DFT results

| Formula | Space group | Theory | Result | expt. |
|---|---|---|---|---|
| orthorhombic InS | #56 | GGA-PBE | volume 28.2 Å³/atom | InS (Pnnm): volume 23.29 Å³/atom (diffraction) |
| tetragonal BaCu2O3 | #141 | r²SCAN | net magnetic moment 0.00 μB/atom | - |
| monoclinic Ba(OH)2·H2O | #8 | r2SCAN+rVV10 | energy above competing phases 30 meV/atom | - |
| triclinic TiTcS2Br2 | #2 | r2SCAN+rVV10 | volume 21.2 Å³/atom | - |